| Compound | Symmetry | System | Functional | Remark | Result | experimental value |
|---|---|---|---|---|---|---|
| Ba3TaNbO8 | R3m | - | r2SCAN+D3(BJ)-ATM | doubtful: the cell and its end members may not have kept one structure | Ba3Nb2O8–Ba3Ta2O8 mixing energy (R-3m endmembers as reference) 0.060 meV per atom | - |
| WPtCd | P4/nmm | (001) plane strained biaxially by +3%, remaining dimensions unchanged | r²SCAN | - | mean distance to the closest neighbouring atom 2.789 Å; minimum distance from Cd to its nearest neighbors 2.884 Å; d_max from Cd to its first coordination shell 3.411 Å | - |
| ScCo4Zn | F-43m | +4.5% uniaxial strain along [111] | r²SCAN | - | lowest Γ-point phonon frequency excluding acoustic modes (imaginary reported as negative) 114.1 cm-1 | - |
| Sr2CoAuO | P4/mmm | - | r²SCAN | - | lowest Γ-point phonon frequency excluding acoustic modes (imaginary reported as negative) 53.01 cm-1 | - |
| ZrPt2Ge3 | Pm | - | GGA-PBEsol | - | bulk modulus 112 GPa | - |
| RbMgInCl6 | P312 | on the lattice of RbMgBiCl6 | GGA-PBEsol | without LO-TO splitting | maximum zone-center phonon frequency (no LO-TO splitting) 274 cm-1 | - |
| SnPbGe4S2Te4 | Cm | -1.5% equibiaxial strain in (001) | HSE | - | d_max from Sn to its first coordination shell 2.684 Å; relative change in the (001) interplanar spacing 1.575 % | - |
| C54 TiGe2 | Fddd | - | r²SCAN | - | a-axis lattice constant 5.045 Å; b lattice parameter 8.626 Å; cell length c 8.732 Å; volumetric mass density 6.752 g/cc; mean distance to the closest neighbouring atom 2.617 Å; minimum distance from Ti to its nearest neighbors 2.617 Å | a = 8.618, b = 5.037, c = 8.796 Å (powder XRD, on the paper's own axes), density = 6.69 g/cm³ (TiSi2 type, X-ray) |
| L12 AuNi3 | - | same cell size and shape as AuCu3 | r2SCAN+SOC | - | net magnetic moment μ 0.53 μB/atom | unstrained Ni0.75Au0.25 (alloy, Fm-3m): saturation moment per atom = 0.32 μB (quenched solid solution, from saturation magnetisation extrapolated to 0 K) |
| InGaS2 | I4/mcm | - | PET-OMAD-S (machine-learned potential) | without LO-TO splitting | maximum zone-center phonon frequency (no LO-TO splitting) 384 cm-1 | - |
| Y3RhAl3Sn2 | P-62m | - | r²SCAN | - | atomic volume 21.8 Å^3/atom | - |
| Pt2B | Pnnm | - | MS-B86bl | - | D(E) averaged from about 0.2 eV below to about 0.2 eV above E_F 0.272 states/eV per atom | - |